{"formula": "Zn(NO3)2", "sg": "Pa-3", "case": "(111) surface", "xc": "r²SCAN", "surface energy per unit area [J/m²]": 0.21}
{"formula": "Lu₅In₃", "sg": "P6₃/mcm, #193", "xc": "r2SCAN+rVV10", "density [g/cm^3]": 9.58, "decomposition energy ΔEd (compound minus competing phases) [meV atom⁻¹]": 10, "atomisation energy per atom [eV atom⁻¹]": 4.31, "density of states at the Fermi level [per eV per atom]": 1.02}
{"formula": "LuVO₄", "sg": "Cmcm, #63", "xc": "HSE", "theoretical band gap [eV]": 4.99, "experiment": "LuVO4 (I41/amd): band gap 3.79 eV (normal-incidence reflectance maximum)"}
{"formula": "Rb2Pb2Ge2O7", "sg": "P-3m1", "xc": "G0W0@r2SCAN (with r2SCAN's spin-orbit coupling added)", "theoretical Eg^dir (G0W0+SOC) [eV]": 5.32, "theoretical energy difference between the lowest direct and fundamental quasiparticle gaps (G₀W₀ including spin–orbit coupling) [eV]": 0.17}
{"formula": "stannite Cu2CdGeSe4", "sg": "I-42m", "xc": "r²SCAN", "shear modulus G [GPa]": 25, "E-modulus [GPa]": 66}
{"formula": "Pt₅Cu₂Si", "sg": "Pbam, #55", "xc": "r²SCAN", "magnetic moment [μ_B/atom]": 0.00}
{"formula": "InAlBi2", "sg": "I-42d", "case": "(100) surface", "xc": "GGA-PBEsol", "surface energy per unit area [J/m²]": 0.45}
{"formula": "Y₂Zn₃Si", "sg": "Pmc2₁, #26", "xc": "r²SCAN", "shear modulus G [GPa]": 59, "E-modulus [GPa]": 143}